{"compound": "Sb2Te3", "space_group": "R-3m", "expt.": "shear modulus = 18 GPa (polycrystal, 300 K, resonant ultrasound), Young's modulus = 45 GPa (polycrystal, 300 K, resonant ultrasound)", "method": "PET-MAD-S 1.6+D3(BJ) (machine-learned potential)", "G_Hill [GPa]": 17.99, "VRH-averaged elastic modulus E [GPa]": 44.81, "c11 [GPa]": 60.89, "c12 [GPa]": 16.70, "c13 [GPa]": 18.68, "c33 [GPa]": 38.81}
{"compound": "monoclinic rubidium gold copper oxide Rb2AuCuO2", "space_group": "No. 12", "method": "PBE+U+D4", "G_Hill [GPa]": 7.37, "VRH-averaged elastic modulus E [GPa]": 19.79, "isotropic Poisson ratio (VRH)": 0.342, "vL (polycrystal) [km/s]": 2.487, "polycrystalline transverse sound velocity [km/s]": 1.218}
{"compound": "monoclinic gallium indium aluminum nitride GaInAlN3", "space_group": "No. 12", "method": "PET-OMat-S+D3(BJ) (machine-learned potential)", "G_Hill [GPa]": 115.2, "VRH-averaged elastic modulus E [GPa]": 288.1, "isotropic Poisson ratio (VRH)": 0.251, "vL (polycrystal) [km/s]": 7.076, "polycrystalline transverse sound velocity [km/s]": 4.081, "Debye temperature derived from elastic moduli [K]": 623.1}
{"compound": "orthorhombic Ga5P2As2Sb", "space_group": "No. 44", "system": "lattice parameters set to Al5P2As2Sb values", "method": "DFT-PBEsol", "G_Hill [GPa]": 42.46, "VRH-averaged elastic modulus E [GPa]": 104.9, "isotropic Poisson ratio (VRH)": 0.235, "vL (polycrystal) [km/s]": 4.988, "polycrystalline transverse sound velocity [km/s]": 2.935}
{"compound": "orthorhombic cesium tantalum niobium oxide Cs2TaNbO6", "space_group": "No. 25", "method": "SevenNet-l3i5 (machine-learned potential)", "G_Hill [GPa]": 30.72, "VRH-averaged elastic modulus E [GPa]": 79.75, "isotropic Poisson ratio (VRH)": 0.298, "vL (polycrystal) [km/s]": 4.367, "polycrystalline transverse sound velocity [km/s]": 2.342, "Debye temperature derived from elastic moduli [K]": 292.6}
{"compound": "Hg6STe5", "space_group": "Cm", "method": "PET-OMat-S (machine-learned potential)", "G_Hill [GPa]": 12.53, "VRH-averaged elastic modulus E [GPa]": 33.54}
{"compound": "cubic intermetallic NaMgNdHg", "space_group": "No. 216", "method": "SevenNet-l3i5 (machine-learned potential)", "remark": "not the ground state", "G_Hill [GPa]": 3.91, "VRH-averaged elastic modulus E [GPa]": 11.35, "c11 [GPa]": 37.77, "c12 [GPa]": 37.11, "c44 [GPa]": 11.50}
{"compound": "trigonal lanthanum yttrium lutetium oxide La2YLuO6", "space_group": "No. 156", "method": "DFT-PBEsol", "G_Hill [GPa]": 35.21, "VRH-averaged elastic modulus E [GPa]": 97.21, "c11 [GPa]": 224.6, "c12 [GPa]": 151.5, "c13 [GPa]": 90.76}
{"compound": "Hf3TaTi2N6", "space_group": "C2/m", "method": "PET-OMAD-S (machine-learned potential)", "G_Hill [GPa]": 148.6, "VRH-averaged elastic modulus E [GPa]": 378.7, "isotropic Poisson ratio (VRH)": 0.274, "vL (polycrystal) [km/s]": 6.386, "polycrystalline transverse sound velocity [km/s]": 3.561, "Debye temperature derived from elastic moduli [K]": 537.6}
{"compound": "monoclinic Hf4Si3Ge", "space_group": "No. 10", "method": "PET-OMAD-S (machine-learned potential)", "G_Hill [GPa]": 52.05, "VRH-averaged elastic modulus E [GPa]": 137.5}
{"compound": "cubic magnesium tin aluminum oxide MgSnAl4O8", "space_group": "No. 216", "method": "SevenNet-l3i5 (machine-learned potential)", "G_Hill [GPa]": 29.95, "VRH-averaged elastic modulus E [GPa]": 84.74, "c11 [GPa]": 219.3, "c12 [GPa]": 139.4, "c44 [GPa]": 24.67, "isotropic Poisson ratio (VRH)": 0.415}
{"compound": "rhombohedral Al5As2Sb3", "space_group": "No. 160", "method": "PET-OMat-S (machine-learned potential)", "G_Hill [GPa]": 31.14, "VRH-averaged elastic modulus E [GPa]": 78.55, "c11 [GPa]": 99.98, "c12 [GPa]": 33.62, "c13 [GPa]": 28.74, "c33 [GPa]": 111.6}
{"compound": "NiCuSbAs", "space_group": "P3m1", "method": "PET-OMat-S (machine-learned potential)", "G_Hill [GPa]": 28.78, "VRH-averaged elastic modulus E [GPa]": 78.72, "c11 [GPa]": 144.3, "c12 [GPa]": 82.53, "c13 [GPa]": 72.48, "c33 [GPa]": 149.7}
{"compound": "Sr2BN2I", "space_group": "R-3m", "method": "DFT-PBEsol", "G_Hill [GPa]": 16.22, "VRH-averaged elastic modulus E [GPa]": 43.59, "c11 [GPa]": 80.49, "c12 [GPa]": 36.43, "c13 [GPa]": 28.20}
{"compound": "tetragonal Ni6SiS2", "space_group": "No. 107", "method": "PET-OMat-S (machine-learned potential)", "G_Hill [GPa]": 61.24, "VRH-averaged elastic modulus E [GPa]": 161.7, "c11 [GPa]": 209.1, "c12 [GPa]": 119.8, "c13 [GPa]": 113.2, "c33 [GPa]": 235.9}
{"compound": "orthorhombic CdHg3S2Te2", "space_group": "No. 35", "method": "Stillinger-Weber (force field)", "G_Hill [GPa]": 18.53, "VRH-averaged elastic modulus E [GPa]": 49.51, "isotropic Poisson ratio (VRH)": 0.336, "vL (polycrystal) [km/s]": 3.190, "polycrystalline transverse sound velocity [km/s]": 1.585, "Debye temperature derived from elastic moduli [K]": 172.2}
{"compound": "hexagonal intermetallic LaZnGa", "space_group": "No. 187", "method": "SevenNet-0 (machine-learned potential)", "G_Hill [GPa]": 10.37, "VRH-averaged elastic modulus E [GPa]": 29.20, "c11 [GPa]": 87.36, "c12 [GPa]": 64.45, "c13 [GPa]": 48.06, "c33 [GPa]": 45.31}
{"compound": "Ti4V4CN7", "space_group": "Amm2", "method": "MACE-MPA-0 (machine-learned potential)", "G_Hill [GPa]": 140.6, "VRH-averaged elastic modulus E [GPa]": 358.2, "isotropic Poisson ratio (VRH)": 0.274, "vL (polycrystal) [km/s]": 8.842, "polycrystalline transverse sound velocity [km/s]": 4.933, "Debye temperature derived from elastic moduli [K]": 783.8}
{"compound": "rhombohedral intermetallic CrCo3", "space_group": "No. 166", "method": "MEAM (force field)", "G_Hill [GPa]": 65.47, "VRH-averaged elastic modulus E [GPa]": 177.5, "c11 [GPa]": 316.2, "c12 [GPa]": 163.1, "c13 [GPa]": 154.7, "c33 [GPa]": 275.9}
{"compound": "rhombohedral magnesium zinc oxide Mg3ZnO4", "space_group": "No. 166", "method": "DFT-PBE", "G_Hill [GPa]": 95.23, "VRH-averaged elastic modulus E [GPa]": 237.2, "relative energy vs. the P3m1 polymorph [meV per atom]": -29.07, "isotropic Poisson ratio (VRH)": 0.245, "vL (polycrystal) [km/s]": 8.091}
{"compound": "rhombohedral yttrium scandium gallium nitride Y2ScGaN4", "space_group": "No. 160", "method": "PET-OMat-S+D3(BJ) (machine-learned potential)", "G_Hill [GPa]": 74.20, "VRH-averaged elastic modulus E [GPa]": 195.4, "c11 [GPa]": 312.4, "c12 [GPa]": 135.0, "c13 [GPa]": 90.94, "c33 [GPa]": 338.7}
{"compound": "trigonal In3P2As", "space_group": "No. 156", "method": "DFT-PBE", "G_Hill [GPa]": 28.16, "VRH-averaged elastic modulus E [GPa]": 72.02, "c11 [GPa]": 97.63, "c12 [GPa]": 36.90, "c13 [GPa]": 28.76, "c33 [GPa]": 104.2}
{"compound": "trigonal aluminum gallium arsenide Al3GaAs4", "space_group": "No. 156", "method": "MACE-MPA-0 (machine-learned potential)", "G_Hill [GPa]": 33.61, "VRH-averaged elastic modulus E [GPa]": 88.49, "c11 [GPa]": 127.5, "c12 [GPa]": 62.25, "c13 [GPa]": 47.18, "c33 [GPa]": 155.0}
{"compound": "tetragonal beryllium cadmium oxide Be3CdO4", "space_group": "No. 121", "method": "DFT-PBE", "G_Hill [GPa]": 79.30, "VRH-averaged elastic modulus E [GPa]": 205.4, "c11 [GPa]": 264.4, "c12 [GPa]": 128.2, "c13 [GPa]": 132.3}
{"compound": "monoclinic zinc tin oxide ZnSnO3", "space_group": "No. 12", "method": "rigid-ion Morse (force field)", "G_Hill [GPa]": 55.35, "VRH-averaged elastic modulus E [GPa]": 147.8, "isotropic Poisson ratio (VRH)": 0.335, "vL (polycrystal) [km/s]": 5.926, "polycrystalline transverse sound velocity [km/s]": 2.950, "Debye temperature derived from elastic moduli [K]": 429.1}
{"compound": "trigonal copper scandium gallium oxide Cu2ScGaO4", "space_group": "No. 164", "method": "MACE-MPA-0 (machine-learned potential)", "G_Hill [GPa]": 45.52, "VRH-averaged elastic modulus E [GPa]": 122.3, "c11 [GPa]": 184.9, "c12 [GPa]": 76.52, "c13 [GPa]": 89.39, "c33 [GPa]": 347.1}
{"compound": "AgMo3", "space_group": "Cmmm", "method": "SevenNet-l3i5 (machine-learned potential)", "G_Hill [GPa]": 30.03, "VRH-averaged elastic modulus E [GPa]": 85.69, "isotropic Poisson ratio (VRH)": 0.427, "vL (polycrystal) [km/s]": 4.835, "polycrystalline transverse sound velocity [km/s]": 1.728, "Debye temperature derived from elastic moduli [K]": 230.4}
{"compound": "trigonal Ga3PNSb", "space_group": "No. 156", "method": "PET-OMAD-S (machine-learned potential)", "G_Hill [GPa]": 25.03, "VRH-averaged elastic modulus E [GPa]": 67.66, "c11 [GPa]": 102.3, "c12 [GPa]": 65.93, "c13 [GPa]": 49.98, "c33 [GPa]": 152.4}
{"compound": "orthorhombic Ti2N2O", "space_group": "No. 36", "method": "DFT-PBEsol", "G_Hill [GPa]": 28.02, "VRH-averaged elastic modulus E [GPa]": 77.09, "isotropic Poisson ratio (VRH)": 0.376, "vL (polycrystal) [km/s]": 7.014, "polycrystalline transverse sound velocity [km/s]": 3.131}
{"compound": "monoclinic Al4P3As", "space_group": "No. 8", "method": "SevenNet-0 (machine-learned potential)", "G_Hill [GPa]": 34.28, "VRH-averaged elastic modulus E [GPa]": 90.78}
{"compound": "rock-salt SnTe", "expt.": "shear modulus = 19.7 GPa (ultrasonic pulse echo), Young's modulus = 51.2 GPa (ultrasonic pulse echo), C11 = 109.3 GPa (298 K), C12 = 7.5 GPa (298 K), C44 = 11.33 GPa (rock salt, 300 K), Poisson's ratio = 0.267 (isotropic average of measured elastic constants)", "method": "DFT (LDA)", "G_Hill [GPa]": 32.79, "VRH-averaged elastic modulus E [GPa]": 81.14, "c11 [GPa]": 148.0, "c12 [GPa]": 3.18, "c44 [GPa]": 18.05, "isotropic Poisson ratio (VRH)": 0.237}
{"compound": "monoclinic scandium cobalt niobium oxide Sc2CoNbO6", "space_group": "No. 12", "method": "SevenNet-l3i5 (machine-learned potential)", "G_Hill [GPa]": 37.47, "VRH-averaged elastic modulus E [GPa]": 98.55, "isotropic Poisson ratio (VRH)": 0.315, "vL (polycrystal) [km/s]": 5.562, "polycrystalline transverse sound velocity [km/s]": 2.890, "Debye temperature derived from elastic moduli [K]": 414.9}